{"compound": "Zr3O", "space_group": "R-3c", "method": "PET-OMat-S (machine-learned potential)", "V/N [Å³/atom]": 18, "experimental value": "volume 17.83 Å³/atom (diffraction)"}
{"compound": "V4N", "space_group": "Pm-3m", "method": "r²SCAN", "V/N [Å³/atom]": 12}